Compound & Space group & Theory & V/N [Å3/atom] & expt. \\
\hline
Zn$_{2}$GeO$_{4}$ & #121 & AM05 & 13.2 & Zn2GeO4 (R-3): volume = 13.41 Å³/atom (diffraction) \\
SnGeSe$_{3}$ & #148 & MACE-MPA-0 (machine-learned potential) & 26.3 & - \\
AgLuSrSe$_{3}$ & #63 & PET-OMAD-S (machine-learned potential) & 24.1 & - \\
ZnAg$_{2}$Mg & #123 & r2SCAN+SOC & 16.6 & ZnAg2Mg (Fm-3m): volume = 16.78 Å³/atom (diffraction) \\
CsGeTeS2 & P1 & optB88-vdW & 34.7 & - \\
ZnPd$_{2}$Zr & #194 & optB86b-vdW & 16.9 & - \\
Sc$_{4}$P$_{3}$Se & #221 & DFT (PBEsol) & 18.4 & - \\
Zn$_{2}$La$_{2}$AsSbO$_{2}$ & #99 & r2SCAN meta-GGA & 20.2 & - \\
MoV$_{2}$Nb & #5 & HSE06 hybrid DFT & 14.8 & - \\
Na$_{2}$O & #164 & r2SCAN+rVV10 & 17.1 & Na2O (Fm-3m): volume = 14.25 Å³/atom (diffraction) \\
NbRhSn & F-43m & SevenNet-l3i5+D3(BJ) (machine-learned potential) & 19.5 & volume = 19.21 Å³/atom (diffraction) \\
RbCsBr$_{4}$ & #12 & HSE06 hybrid DFT & 45.7 & - \\
GaAlCuS$_{3}$Br & #8 & PET-MAD-S 1.6 (machine-learned potential) & 21.5 & - \\
ZnLiAu$_{4}$Cd$_{2}$Ba$_{2}$ & #21 & r2SCAN+SOC & 24.5 & - \\
Sn$_{2}$InMgBa & #119 & DFT (PBEsol) & 29.3 & - \\
tetragonal LaOF & #129 & DFT (PBEsol) & 15.7 & volume = 16.32 Å³/atom (diffraction) \\